ordered Si₀.₅Ge₀.₅ in P-6m2, -1.5% biaxial strain parallel to (10-10), zero out-of-plane strain by Tersoff (force field) (remark: without LO-TO splitting) => top optical phonon 526 cm⁻¹ [lab value: Si0.5Ge0.5 (diamond-type random alloy, Fd-3m): highest zone-centre phonon 490 cm⁻¹ (film, 300 K, Raman scattering)]
AuAlSe₂ in Pmn2₁, uniaxial strain ∥ [100]: -1.2% by PBE+D3(BJ) (remark: doubtful: the gap is so narrow that the bands may be inverted) => hole mass (harmonic mean over directions) 0.248 m_e